First-principles data

Formula & Space group & System & Method & Remark & Largest local magnetic moment (spin contribution) [Bohr magnetons] & observed \\
\hline
NiPO3 & C2/m & ultrathin sheet, 2 layers & DFT (LDA) & not the ground state & 1.506 & - \\
VCrBr6 & - & ultrathin sheet & DFT-PBE & - & 2.797 & - \\
iron(III) oxychloride (FeOCl) & Pmmn & ultrathin sheet, 2 layers & LDA+U & not the ground state & 4.213 & - \\
nickelic oxide (Ni2O3) & R-3c & (0001) surface, 8.8 Å film & DFT-PBE & - & 1.236 & - \\
monoclinic caustic soda & - & substitutional N impurity at the O site (N_O), 1 in 8 & DFT-PBEsol & doubtful & 0.299 & - \\
chromic fluoride (CrF3) & R-3c & - & DFT (r2SCAN) & - & 2.413 & ordered moment = 3 μB (for Cr, 4.2 K) \\
MgZnO2 & - & film, in (11-20) orientation,, about 8 Å thick ({110} on the underlying cubic axes), with Cu for the outermost Zn & PBE+D3(BJ) & - & 0.666 & - \\
KEuAu2Al2 & Cm & - & DFT-PBE & - & 6.772 & - \\
Fe5Rh4Co & P4/m & - & DFT-PBEsol & - & 3.180 & - \\
LaTeCl & Pnma & neutral La monovacancy (V_La), 24-atom cell & revPBE+D3(BJ) & - & 0.376 & - \\
Li2MnSiO4 & Fmm2 & - & DFT-PBEsol & - & 4.336 & - \\
Na17CdSb6 & P-62m & - & DFT-PBE & doubtful & 0.000 & - \\
potassium chromium disulfide (KCrS2) & R-3m & (11-20) surface, 5.4 Å film & DFT-PBEsol & - & 2.757 & - \\
CdAlCrS4 & Imma & - & DFT (LDA) & - & 2.694 & - \\
FeAlF5 & Immm & (100) surface, 9.0 Å film & DFT-PBEsol & - & 3.596 & - \\
MgNiO2 & C2/m & - & r2SCAN+rVV10 & - & 1.669 & - \\
CuFeTi2O6 & R3 & - & DFT-PBE & - & 3.849 & - \\
InGaAlN3 & Cm & substitutional Cd impurity at the In site (Cd_In) (site 2 of 2), 1 in 6 & DFT-PBE & - & 0.159 & - \\
B20 iron monosilicide (001) surface & - & 4.4 Å film & DFT-PBEsol & - & 1.855 & - \\
cubic perovskite potassium trifluoronickelate & - & - & WC & not the ground state & 1.685 & ordered moment = 2.2 μB (perovskite, for Ni) \\
Pb2FeTaO6 & Fm-3m & - & DFT-PBE & not the ground state & 3.988 & Pb2FeTaO6 (alloy, R3m): ordered moment = 3.08 μB (for Fe, 10 K, neutron powder diffraction) \\
nickelous oxide (NiO) & R-3m & - & DFT-PBEsol & - & 1.264 & ordered moment = 2 μB (rhombohedral, for Ni, neutron diffraction) \\
trigermanium tetranitride (Ge3N4) & I-43d & neutral Ge monovacancy (V_Ge), 28-atom cell & DFT-PBE & doubtful & 0.479 & - \\
thortveitite-type dimanganese diphosphate & - & - & PBEsol+U & not the ground state & 4.663 & - \\